DFT results

| compound | symmetry | system | theory | result | experiment |
|---|---|---|---|---|---|
| delafossite CuInO2 | #166 | - | r²SCAN | lattice constant a 3.313 Å; lattice constant c 17.38 Å; density 6.344 g/cm³; mean distance to the nearest neighbour 1.924 Å; shortest distance from In to its first shell of neighbours 2.187 Å; longest distance from In to its first shell of neighbours 2.187 Å | a = 3.29, c = 17.39 Å (3-layer polytype, powder) |
| ordered Ca5Mg0.5Cd0.5 | #139 | - | PBEsol | lattice constant a 5.517 Å; lattice constant c 28.85 Å; density 2.033 g/cm³; mean distance to the nearest neighbour 3.579 Å | - |
| Sc2ZrInN | #123 | - | r²SCAN | lattice constant a 4.452 Å; lattice constant c 4.502 Å; density 5.768 g/cm³; mean distance to the nearest neighbour 2.415 Å; mean distance from N to its 6 nearest neighbours 2.234 Å | - |
| LiLuZn | #189 | - | r²SCAN | lattice constant a 6.764 Å; lattice constant c 4.528 Å; density 6.865 g/cm³; mean distance to the nearest neighbour 2.745 Å; mean distance from Zn to its 3 nearest neighbours 2.690 Å | - |
| h-BN | #194 | - | r2SCAN+rVV10 | lattice constant a 2.501 Å; density 2.333 g/cm³; mean distance to the nearest neighbour 1.444 Å; shortest distance from B to its first shell of neighbours 1.444 Å; longest distance from B to its first shell of neighbours 1.444 Å | a = 2.5, c = 6.6 Å (hexagonal (h-BN)), density = 2.24 g/cm³ (hexagonal) |
| MnAlF5 | #71 | +0.8% biaxial strain in the (100) plane | HSE06 | lattice constant a 3.586 Å; lattice constant b 6.356 Å; lattice constant c 7.654 Å; density 3.368 g/cm³; mean distance to the nearest neighbour 1.838 Å; shortest distance from F to its first shell of neighbours 1.788 Å | unstrained MnAlF5 (Ama2): density = 3.52 g/cm³ (pycnometry) |
| CoSb3 | #204 | - | r²SCAN | lattice constant a 9.056 Å; density 7.588 g/cm³; mean distance to the nearest neighbour 2.528 Å; shortest distance from Sb to its first shell of neighbours 2.528 Å; longest distance from Sb to its first shell of neighbours 2.528 Å | a = 9.035 Å (skutterudite, 298 K), density = 7.64 g/cm³ (skutterudite, 298 K, X-ray density) |
| Hf3Zr2S6Se4 | #156 | at 0.5 GPa | r2SCAN+D3(BJ) | lattice constant a 3.687 Å; lattice constant c 29.64 Å; density 5.835 g/cm³; mean distance to the nearest neighbour 2.588 Å; shortest distance from Zr to its first shell of neighbours 2.551 Å; longest distance from Zr to its first shell of neighbours 2.681 Å | - |
| WC-type ZrTe | - | - | r²SCAN | lattice constant a 3.806 Å; lattice constant c 3.868 Å; density 7.487 g/cm³; mean distance to the nearest neighbour 2.927 Å | a = 3.763, c = 3.862 Å (diffraction) |
| BaRh2Sb2 | #139 | - | PBEsol | lattice constant a 4.230 Å; lattice constant c 13.41 Å; density 8.123 g/cm³; mean distance to the nearest neighbour 2.773 Å | - |
| CaYAgS3 | #12 | - | HSE06 | lattice constant a 17.17 Å; lattice constant b 3.881 Å; lattice constant c 8.213 Å; density 4.167 g/cm³; mean distance to the nearest neighbour 2.675 Å; β of the conventional cell 104.1 ° | - |
| CaRh2Sn2 | Fmmm | - | r²SCAN | lattice constant a 6.180 Å; lattice constant b 6.186 Å; lattice constant c 11.34 Å; density 7.408 g/cm³; mean distance to the nearest neighbour 2.751 Å; mean distance from Ca to its 16 nearest neighbours 3.498 Å | - |
| Ca2PAt | #166 | - | r²SCAN | lattice constant a 4.335 Å; lattice constant c 22.78 Å; density 4.314 g/cm³; mean distance to the nearest neighbour 3.016 Å; mean distance from Ca to its 3 nearest neighbours 2.865 Å | - |
| B3AlSb3As | Amm2 | at 1.5 GPa | r²SCAN | lattice constant a 3.765 Å; lattice constant b 7.563 Å; lattice constant c 10.81 Å; density 5.392 g/cm³; mean distance to the nearest neighbour 2.224 Å; mean distance from the Sb site to its 4 nearest neighbours 2.352 Å | - |
| Ta3Au | #65 | - | r²SCAN | lattice constant a 3.498 Å; lattice constant b 4.432 Å; lattice constant c 9.156 Å; density 17.31 g/cm³; mean distance to the nearest neighbour 2.823 Å | - |
| RbCeS2 | #166 | - | PBEsol | lattice constant a 4.170 Å; lattice constant c 22.68 Å; density 4.226 g/cm³; mean distance to the nearest neighbour 2.954 Å; shortest distance from Rb to its first shell of neighbours 3.322 Å; longest distance from Rb to its first shell of neighbours 3.322 Å | a = 4.246, c = 22.8 Å (Guinier powder diffraction) |
| W2Mo | #63 | - | r²SCAN | lattice constant a 3.162 Å; lattice constant b 13.41 Å; lattice constant c 4.473 Å; density 16.23 g/cm³; mean distance to the nearest neighbour 2.737 Å | - |
| BaNiSn3 | I4mm | +1% biaxial strain in the (001) plane | r²SCAN | lattice constant a 4.878 Å; lattice constant c 10.90 Å; density 7.067 g/cm³; mean distance to the nearest neighbour 2.778 Å; shortest distance from Ni to its first shell of neighbours 2.551 Å; longest distance from Ni to its first shell of neighbours 2.624 Å | unstrained BaNiSn3 (I4mm): a = 4.82 Å (single crystal, single-crystal X-ray diffraction) |
| CuAu-ordered Ga0.5Al0.5N | - | - | r²SCAN | lattice constant a 3.140 Å; lattice constant c 4.425 Å; density 4.745 g/cm³; mean distance to the nearest neighbour 1.906 Å; shortest distance from Al to its first shell of neighbours 1.891 Å; longest distance from Al to its first shell of neighbours 1.891 Å | - |
| W2MoGeC4 | #156 | +0.5% biaxial strain in the (11-20) plane | r²SCAN | lattice constant a 3.182 Å; lattice constant c 11.59 Å; density 9.600 g/cm³; mean distance to the nearest neighbour 1.993 Å; shortest distance from C to its first shell of neighbours 1.944 Å; longest distance from C to its first shell of neighbours 2.099 Å | - |
| tetragonal GeS2 | #122 | - | r2SCAN+D3(BJ) | lattice constant a 5.532 Å; lattice constant c 9.104 Å; density 3.261 g/cm³; mean distance to the nearest neighbour 2.222 Å; shortest distance from Ge to another atom 2.222 Å | a = 5.48, c = 9.143 Å (diffraction); GeS2 (phase not stated): density = 2.94 g/cm³ (287 K) |
| La2AgAl7 | #99 | - | r²SCAN | lattice constant a 4.359 Å; lattice constant c 11.13 Å; density 4.514 g/cm³; mean distance to the nearest neighbour 2.731 Å | - |
| CaNiAgSi2 | F222 | - | r²SCAN | lattice constant a 5.845 Å; lattice constant b 5.880 Å; lattice constant c 9.918 Å; density 5.121 g/cm³; mean distance to the nearest neighbour 2.554 Å; mean distance from Ca to its 16 nearest neighbours 3.196 Å | - |
| BaCaSbBr | #166 | - | r²SCAN | lattice constant a 5.250 Å; lattice constant c 39.01 Å; density 4.056 g/cm³; mean distance to the nearest neighbour 3.210 Å | - |
| SnSe | #11 | - | r2SCAN+rVV10 | lattice constant a 4.431 Å; lattice constant b 4.160 Å; lattice constant c 6.151 Å; density 6.122 g/cm³; mean distance to the nearest neighbour 2.758 Å; mean distance from Se to its 3 nearest neighbours 2.791 Å | SnSe (orthorhombic, Pnma): density = 6.18 g/cm³ |
| Sr2OI2 | #72 | +1% biaxial strain in the (100) plane | r²SCAN | lattice constant a 7.429 Å; lattice constant b 13.22 Å; lattice constant c 6.575 Å; density 4.578 g/cm³; mean distance to the nearest neighbour 2.806 Å; shortest distance from O to its first shell of neighbours 2.385 Å | Sr2OI2 (Ibam): a = 7.412, b = 12.955, c = 6.475 Å (173 K, diffraction, on the paper's own axes) |
| LiGaSSe | #24 | - | HSE06 | lattice constant a 5.654 Å; lattice constant b 5.783 Å; lattice constant c 10.59 Å; density 3.602 g/cm³; mean distance to the nearest neighbour 2.363 Å; longest distance from Ga to its first shell of neighbours 2.405 Å | - |
| Mg2Ga3AlO8 | #160 | -2.25% biaxial strain in the (0001) plane | r²SCAN | lattice constant a 5.712 Å; lattice constant c 14.47 Å; density 5.026 g/cm³; mean distance to the nearest neighbour 1.882 Å; shortest distance from O to its first shell of neighbours 1.801 Å; longest distance from O to its first shell of neighbours 2.054 Å | - |
| ilmenite-type MgGeO3 | #148 | - | r²SCAN | lattice constant a 4.943 Å; lattice constant c 13.75 Å; density 4.964 g/cm³; mean distance to the nearest neighbour 1.894 Å; shortest distance from O to its first shell of neighbours 1.863 Å; longest distance from O to its first shell of neighbours 2.176 Å | a = 4.933, c = 13.734 Å (ilmenite type, high-pressure phase), density = 4.97 g/cm³ (ilmenite) |
| In3Ga2P5 | R3m | - | r²SCAN | lattice constant a 4.047 Å; lattice constant c 49.78 Å; density 4.506 g/cm³; mean distance to the nearest neighbour 2.437 Å | - |
| SrAsH | #11 | - | r²SCAN | lattice constant a 4.380 Å; lattice constant b 4.777 Å; lattice constant c 6.472 Å; density 4.044 g/cm³; mean distance to the nearest neighbour 1.938 Å; mean distance from As to its nearest neighbour 1.541 Å | - |
| Au2S | Pn-3m | - | HSE06 | lattice constant a 5.304 Å; density 9.483 g/cm³; mean distance to the nearest neighbour 2.297 Å; shortest distance from S to its first shell of neighbours 2.297 Å; longest distance from S to its first shell of neighbours 2.297 Å | a = 5.021 Å (diffraction), density = 11 g/cm³ (cubic, 298 K) |